| Compound | Space group | Case | Functional | Remark | Result | measured |
|---|---|---|---|---|---|---|
| SnSi5 | No. 44 | (001)-plane biaxial strain: -3%, cell clamped out of plane | GFN1-xTB (tight binding) | - | lowest optical phonon at the zone centre (negative if imaginary) 55.94 cm⁻¹ | - |
| Fe5Mn | No. 164 | - | PBEsol | doubtful: it includes the strain energy of another functional's geometry | energy of formation 0.10 eV/atom | - |
| ordered Ga0.5Al0.5Sb | No. 160 | ε_biax = -2.4% in the (0001) plane | PET-OMAD-S (machine-learned potential) | - | lowest optical phonon at the zone centre (negative if imaginary) 42.92 cm⁻¹ | - |
| ordered Ge0.5Sn0.5S2 | - | 2D form | PBEsol | - | electron affinity 5.53 eV | - |
| alpha-zirconium nitride chloride | No. 59 | - | vdW-DF2 | - | calculated band gap 1.80 eV | ZrNCl (R-3m): band gap = 3.0 eV |
| MgZn3O4 | P3m1 | +2.4% biaxial strain in the (0001) plane | GW (G0W0@PBEsol) | - | calculated smallest direct gap 2.337 eV | Mg0.25Zn0.75O (alloy, wurtzite, P63mc): band gap = 3.8 eV (film, 300 K, optical absorption) |
| wolframite-type magnesium tungstate | - | ε_biax = -1% in the (010) plane | HSE06@PBE | - | calculated smallest direct gap 5.189 eV | unstrained MgWO4 (wolframite, P2/c): band gap = 4.06 eV (direct, optical absorption) |
| AlBP2 | No. 156 | ε_biax = +1% in the (0001) plane | PBE | - | hole mass (harmonic mean over directions) 0.428 m_e | - |
| rock-salt RbCl | Fm-3m | at 0.5 GPa | PET-OMat-S (machine-learned potential) | without LO-TO splitting | top optical phonon 110 cm-1 | RbCl (Fm-3m): highest zone-centre phonon = 118 cm⁻¹ (film, far-infrared transmission) |
| K5Cd2As3 | No. 139 | - | PET-OMat-S (machine-learned potential) | - | elastic constant C44 13.45 GPa; Poisson's ratio (Hill average) 0.257; longitudinal speed of sound in a polycrystal 3.296 km/s; transverse speed of sound in a polycrystal 1.885 km/s; elastic Debye temperature 197.5 K | - |
| chalcopyrite zinc tin arsenide | - | under an applied pressure of 3 GPa | PBE | - | lowest optical phonon at the zone centre (negative if imaginary) 54.44 cm⁻¹ | - |
| Hf2Au | No. 139 | - | PBEsol | - | volume 19.7 Å³/atom | volume = 20.19 Å³/atom (diffraction) |
| Cu2Cd3P10 | No. 160 | uniaxial strain ∥ [1-100]: -1% | PBEsol | - | mean transverse strain 0.264 % | - |
| NaCrWS4 | No. 10 | - | PBE | - | density of states within about 0.2 eV of the Fermi level 0.278 states/eV per atom; spin polarisation near the Fermi level -47.77 %; largest spin moment on one atom 2.419 μB | - |
| AgCuO | No. 67 | uniaxial strain ∥ [001]: +1.2% | HSE06 | doubtful: the step to a band edge, which was taken from another method's bands, may not hold here | calculated band gap 1.51 eV | - |
| BaPbZr2O6 | No. 38 | ε_biax = +2.4% in the (001) plane | PBEsol | - | longest distance from O to its first shell of neighbours 2.209 Å; strain normal to the (001) plane -1.648 % | - |